r2SCAN meta-GGA gives Cs₂NaTaSe₄ [I4̄2m, tetragonal] a crystallographic density Dx of 4.579 g/cc, a mean nearest-neighbour distance of 2.781 angstrom, an a of 8.754 angstrom, a c-axis length of 7.436 angstrom and an average of the 4 shortest interatomic distances from the Ta site of 2.410 angstrom.
AM05 predicts that AuAlSiSe₄ [I4̄, tetragonal] has a directionally averaged hole effective mass (harmonic mean) of 1.052 mₑ.
r2SCAN+rVV10 predicts that Sn₂PbGeSe₂Te₂ [Pm, monoclinic] (under biaxial strain of -0.8% in the (001) plane) (remark: without LO-TO splitting) has an ω_max(Γ) of 195 cm^-1.
r2SCAN meta-GGA gives TaMo [Imma, orthorhombic] an electronic density of states near the Fermi level (within about 0.2 eV) of 0.559 states/eV per atom, a mean magnitude of the group velocity on the Fermi surface of 6.321 10⁵ m/s, a direction-averaged ωp of 6.600 eV and a ρ0λ averaged over transport directions of 8.647 10⁻¹⁶ Ω m².
HSE06 hybrid DFT gives Cu₂In₄SbPTe₄ [C222, orthorhombic] a mean atomic volume of 30.4 Å^3/atom.
DFT (PBEsol) gives Mg2HfTiO6 [R3] a K0 of 173 GPa.
AM05 predicts that ScIn₂AlN₄ [I4̄, tetragonal] (remark: doubtful: it includes the strain energy of another functional's geometry) has an enthalpy of formation of -0.83 eV/atom.
PBEsol+D3 predicts that Sb [I4/mmm] has an electronic density of states near the Fermi level (within about 0.2 eV) of 0.672 states/eV per atom and a mean magnitude of the group velocity on the Fermi surface of 13.99 10⁵ m/s.
DFT (PBEsol) predicts that MnScAlS₂Se₂ [P1, triclinic] has an isotropic aggregate VS of 1.704 km/s and a Debye temperature from elastic wave velocities of 196.4 K.
mTASK predicts that Hf₄TaW₃Si₄ [I4̄2m, tetragonal] has an electronic density of states near the Fermi level (within about 0.4 eV) of 0.402 states/eV per atom.
SOGGA gives BaHfN2 [I-42d] an electron effective mass of 0.34 mₑ.
revTPSS gives In₂Al₄N₅P [P3m1, trigonal] (with the lattice vectors of Ga₂Al₄N₅P) a theoretical band gap of 0.00 eV.
r2SCAN+D3(BJ) predicts that S [Cmme, orthorhombic] (at a pressure of 4 GPa) has a mean atomic volume of 20.6 Å^3/atom. In experiments on S (Fddd) at ambient pressure, the volume is 25.76 Å³/atom (298 K, diffraction).
PET-OMat-S (machine-learned potential) gives YScZnAg [F4̄3m, cubic] a Hill shear modulus of 29.32 GPa, an E_Hill of 76.86 GPa, a stiffness matrix element C11 of 95.36 GPa, a stiffness matrix element C12 of 53.91 GPa, a stiffness matrix element C44 of 36.99 GPa and a Poisson's ratio (Hill) of 0.311.
r2SCAN meta-GGA gives BiVO4 [C2] a direction-averaged optical dielectric constant of 4.529 and a long-wavelength index of refraction (isotropic average) of 2.128. Experimentally, BiVO4 (phase not stated) has a refractive index of 2.45 (single crystal, at 670 nm, mean refractive index).
r2SCAN meta-GGA predicts that AcAg₂BS₄ [I222, orthorhombic] (uniaxial strain ∥ [100]: -3.6%) has a maximum first-shell Ag–neighbour separation r_max of 2.556 angstrom and a mean strain normal to the load axis of 1.383 %.
EV93 predicts that AlP [P4₂/mnm, tetragonal] has a theoretical minimum direct band gap of 2.265 eV. In the lab, AlP (cubic, F-43m) shows a smallest direct gap of 3.6 eV (4.2 K, at Γ point).
AM05 predicts that SbNO [P3₂, trigonal] (remark: doubtful) has a direction-averaged optical dielectric constant of 5.029 and a long-wavelength index of refraction (isotropic average) of 2.243.
vdW-DF-cx predicts that Sc₆In₄AlGa [I4/mmm, tetragonal] has a mean atomic volume of 20.6 Å^3/atom.
r2SCAN meta-GGA predicts that MgZn₂O₃ [P3m1, trigonal] (under biaxial strain of +2% in the (0001) plane) has a ΔE vs. the undeformed cell of 7.388 meV per atom and a mean in-plane stress σ∥ (positive = tensile) of 5.118 GPa.
DFT (PBEsol) gives VTaCN [P31m, trigonal] an enthalpy of formation of -0.68 eV/atom.
AM05 gives Rh4Bi4Se3S [R3] (remark: doubtful: the gap is so narrow that the bands may be inverted) a directionally averaged hole effective mass (harmonic mean) of 0.323 mₑ.
rVV10 predicts that Sr₂Mg₂PdPtSi₄ [C222, orthorhombic] (under biaxial strain of +2.25% in the (100) plane) has an electronic density of states near the Fermi level (within about 0.2 eV) of 0.339 states/eV per atom, a ΔE vs. the undeformed cell of 9.102 meV per atom and a mean in-plane stress σ∥ (positive = tensile) of 3.216 GPa.
HSE06 hybrid DFT gives Ta₂VCu [P4₂/mmc, tetragonal] an electronic density of states near the Fermi level (within about 0.4 eV) of 0.601 states/eV per atom, a spin polarisation in the vicinity of the Fermi level of 17.73 % and a largest on-site spin moment of 1.976 μ_B.
SOGGA gives K2CdCl2Br2 [I4/mmm] a K0 of 21 GPa.
r2SCAN+D3(BJ) predicts that Zr₃S₂Se₄ [P3m1, trigonal] has a theoretical band gap of 0.65 eV.
PET-OMat-S+D3(BJ) (machine-learned potential) predicts that CsBaIrH6 [F-43m] has a lowest zone-center optical phonon frequency (negative if imaginary) of 75.94 cm^-1.
HSE06 hybrid DFT gives ScPdCdZn [F4̄3m, cubic] an enthalpy of formation of -0.52 eV/atom.
mTASK predicts that CsRbAlInO₄ [P2/m, monoclinic] has an electron effective mass of 0.41 mₑ.
HSE06 hybrid DFT gives PbCaS2 [R-3m] a theoretical band gap of 2.42 eV.
HSE06 hybrid DFT gives Ca₂SnF₈ [C2/m, monoclinic] (shear strain of +2.25% between the [010] and [001] directions) a theoretical minimum direct band gap of 7.080 eV.
DFT (PBEsol) predicts that ZrMnCo₃Cu [R3m, rhombohedral] has an enthalpy of formation of -0.14 eV/atom.